DFT results

| formula | symmetry | method | result | experiment |
|---|---|---|---|---|
| CaSrPCl | P3m1 | r²SCAN | electron effective mass m* 0.72 m_0 | - |
| Ir3Mo | P6_3/mmc | DFT-LDA | volume per atom 14 Å3/atom | volume = 14.29 Å³/atom (diffraction) |